First-principles data

When a (001) slab of MgZnO2 (I41/amd, No. 141) (t_film = 10.6 Å) is calculated with HSEsol, the calculated band gap is 2.95 eV. In the lab, MgZnO2 (alloy, P63mc) shows a band gap of 4.5 eV (film).
We ran PBEsol on a (11-20) slab of Ca2NCl (calcium nitride chloride) (P63/mmc, No. 194) (t_film = 3.6 Å) and found that its calculated band gap is 1.11 eV.
When the (11-20) surface of Ti4SbN2S (P-6m2) (4.8 Å film) is calculated with HSE06, the calculated band gap is 0.00 eV.
We ran r2SCAN on a (010) slab of In4GaPAs4 (Cm, No. 8) (t_film = 4.2 Å) and found that its calculated band gap is 1.92 eV.
When a (11-20) slab of IrCo2Pt (R-3m, No. 166) (t_film = 7.9 Å) is calculated with HSE06, the calculated band gap is 0.00 eV.
We ran HISS on a (100) slab of NaCd2InS4 (I-42m, No. 121) (t_film = 12.1 Å) and found that its calculated band gap is 2.73 eV.
We ran HSE03 on the (10-10) surface of kotulskite (PdTe) (P63/mmc) (14.4 Å film) and found that its calculated band gap is 0.00 eV. When bulk PdTe (NiAs type, P63/mmc) is measured, the band gap is 0 eV (a metal, no gap).
We ran r2SCAN on a (100) slab of Ag3Te (I4/mmm, No. 139) (t_film = 4.3 Å) and found that its calculated band gap is 0.35 eV.
We ran BLYP on Ti5Pd (P4/mmm, No. 123) and found that its calculated band gap is 0.00 eV.
When a (100) slab of Cd4ZnS4Te (I-4m2, No. 119) (t_film = 8.3 Å) is calculated with BEEF-vdW, the calculated band gap is 1.00 eV.
We ran HSE06 on a (010) slab of HfTi2Se (Cmcm, No. 63) (t_film = 14.6 Å) and found that its calculated band gap is 0.00 eV.
When Zr4Co3NiBi4 (P-43m, No. 215) is calculated with HSE06, the calculated band gap is 0.00 eV.